Compound  Space group  System  measured  Functional  Remark  Result
AgI  F-43m  -3% biaxial strain in the (001) plane  unstrained AgI (sphalerite, F-43m): refractive index 2.22 (at 589 nm); unstrained AgI (zincblende, F-43m): electronic permittivity 4.9  PBE  doubtful  mean electronic relative permittivity 5.182; long-wavelength refractive index (mean over directions) 2.276
CdMgSe2  P3m1  -  -  PBEsol  doubtful  mean electronic relative permittivity 5.999; long-wavelength refractive index (mean over directions) 2.449
MgNaAs  P4/nmm  +0.75% axial strain in the [001] direction  -  PBE  doubtful  mean electronic relative permittivity 8.611
AlBNAs  P-6m2  -  -  LDA  doubtful  mean electronic relative permittivity 11.91; long-wavelength refractive index (mean over directions) 3.451
rock-salt silver chloride  Fm-3m  -  electronic permittivity 4 (NaCl type, infrared reflectivity oscillator fit), refractive index 1.98 (infrared window material)  PBE+D3(BJ)  -  mean electronic relative permittivity 5.262; long-wavelength refractive index (mean over directions) 2.294; birefringence (extraordinary less ordinary index) 0.000
InScN2  Fd-3m  -  -  PBE  -  mean electronic relative permittivity 9.335; long-wavelength refractive index (mean over directions) 3.055; birefringence (extraordinary less ordinary index) 0.000
Al5P4As  Imm2  -  -  PBEsol  doubtful  mean electronic relative permittivity 8.572; long-wavelength refractive index (mean over directions) 2.928
ZnSr2N2  I4/mmm  (100)-plane biaxial strain: +2%  -  LDA  doubtful  mean electronic relative permittivity 6.344; long-wavelength refractive index (mean over directions) 2.519
LiCaP  P-62m  -  -  PBEsol  doubtful  mean electronic relative permittivity 8.492; long-wavelength refractive index (mean over directions) 2.914
4H-silicon carbide  -  -  electronic permittivity 6.78 (4-layer polytype, along c, fit to measured refractive indices)  PBEsol+D3(BJ)  -  mean electronic relative permittivity 7.221
sodium chloride  -  -  electronic permittivity 2.25 (cubic), refractive index 1.544 (rocksalt, white light)  PBE  -  mean electronic relative permittivity 2.485; long-wavelength refractive index (mean over directions) 1.576; birefringence (extraordinary less ordinary index) 0.000
Tl3SbTe3  R3m  -  -  PBE  doubtful  mean electronic relative permittivity 13.47; long-wavelength refractive index (mean over directions) 3.671
ZnCdMg2O4  Pm  (001)-plane biaxial strain: +1.6%  -  PBEsol  doubtful  mean electronic relative permittivity 4.225; long-wavelength refractive index (mean over directions) 2.055
rutile hafnium oxide  P42/mnm  +1.2% axial strain in the [100] direction  unstrained HfO2 (phase not stated): electronic permittivity 4 (from refractive index squared)  r2SCAN  -  mean electronic relative permittivity 4.366
cubic perovskite barium zirconate  -  -  electronic permittivity 4  LDA  -  mean electronic relative permittivity 4.923
wurtzite BP  P63mc  -2% biaxial strain in the (0001) plane  unstrained BP (zinc-blende, F-43m): electronic permittivity 8.2  PBEsol+D3(BJ)  -  mean electronic relative permittivity 9.340
alpha-cesium chloride  -  (001)-plane biaxial strain: -0.75%  unstrained CsCl (CsCl type, Pm-3m): electronic permittivity 2.6 (infrared reflectivity oscillator fit); unstrained CsCl (Pm-3m): refractive index 1.712 (at 300 nm)  PBE  -  mean electronic relative permittivity 2.766; long-wavelength refractive index (mean over directions) 1.663; birefringence (extraordinary less ordinary index) 0.002
MgZn3O4  P3m1  +2.4% biaxial strain in the (0001) plane, other dimensions held  -  PBE  doubtful  mean electronic relative permittivity 4.528; long-wavelength refractive index (mean over directions) 2.128
cesium hexafluorostannate  Fm-3m  -  -  PBEsol  -  mean electronic relative permittivity 2.131; long-wavelength refractive index (mean over directions) 1.460; birefringence (extraordinary less ordinary index) 0.000
titanium dioxide  Pnma  -  TiO2 (phase not stated): refractive index 2.58; TiO2 (rutile, P42/mnm): electronic permittivity 7.37 (weighted mean over directions)  PBEsol  -  mean electronic relative permittivity 4.350; long-wavelength refractive index (mean over directions) 2.086
ZnCdTe2  P-4m2  (001)-plane biaxial strain: -2%  -  PBE  doubtful  mean electronic relative permittivity 9.301; long-wavelength refractive index (mean over directions) 3.050
CuInS2  P63/mmc  -  CuInS2 (chalcopyrite, I-42d): electronic permittivity 6.3 (from refractive index squared), refractive index 2.6  PBEsol  doubtful  mean electronic relative permittivity 7.255; long-wavelength refractive index (mean over directions) 2.693
Zn2HgCdS4  P3m1  P = 2 GPa  -  PBE  doubtful  mean electronic relative permittivity 7.039; long-wavelength refractive index (mean over directions) 2.653
w-boron nitride  -  (10-10)-plane biaxial strain: +0.5%  unstrained BN (phase not stated): electronic permittivity 4.5 (optical dielectric constant); unstrained BN (zincblende, F-43m): refractive index 2.117 (nominally at 540-590 nm)  PW91  -  mean electronic relative permittivity 4.598; long-wavelength refractive index (mean over directions) 2.144